We ran HSE06 hybrid DFT on Hf2NiS4 (Cm) and found that its theoretical VBM–CBM gap is 0.93 eV.

When MgHf3N4 (Pm-3m) is calculated with DFT-LDA, the cell volume per atom is 10.9 A^3/atom.

We ran r2SCAN meta-GGA on Hf2MnRu (Fm-3m) (on the lattice of Ta2MnRu) and found that its D(E) averaged from about 0.2 eV below to about 0.2 eV above EF is 0.646 states/eV per atom, its mean Fermi velocity ⟨vF⟩ is 4.642 10⁵ m/s and its largest atomic spin magnetic moment is 0.372 Bohr magnetons.

We ran HSE06 hybrid DFT on CuNb2S5O (P1) and found that its theoretical VBM–CBM gap is 0.00 eV.

We ran r2SCAN meta-GGA on Ti4C3 (R3m) and found that its D(E) averaged from about 0.2 eV below to about 0.2 eV above EF is 0.574 states/eV per atom.

When LuSbO4 (P2/c) is calculated with DFT (PBEsol), the elastic-constant Debye temperature TD is 383.7 K.

We ran MACE-MPA-0 (machine-learned potential) on Cu3Al (R-3m) and found that its heat of formation is -0.04 eV per atom. Experimentally, Cu3Al (phase not stated) has a formation enthalpy of -16.8 kcal/mol (298 K).

We ran DFT-LDA on Rb3Li2I5 (Immm) and found that its orientationally averaged effective hole mass (harmonic average) is 0.856 m₀.

When PtCu2 (Fm-3m) (with the lattice vectors of PtAl2) is calculated with DFT (PBEsol) (remark: without LO-TO splitting), the highest optical phonon frequency at Γ is 162 1/cm.

We ran DFT (PBEsol) on Zr2TiSb (P4/mmm) (remark: without LO-TO splitting) and found that its highest optical phonon frequency at Γ is 228 1/cm.

When elemental manganese (Mn) (R-3m) is calculated with DFT (PBEsol), the D(E) averaged from about 0.2 eV below to about 0.2 eV above EF is 1.385 states/eV per atom and the mean Fermi velocity ⟨vF⟩ is 2.947 10⁵ m/s.

When 1T-titanium disulphide is calculated with vdW-DF-cx, the cell volume per atom is 18.3 A^3/atom. When it is measured, the volume is 19.14 Å³/atom (diffraction).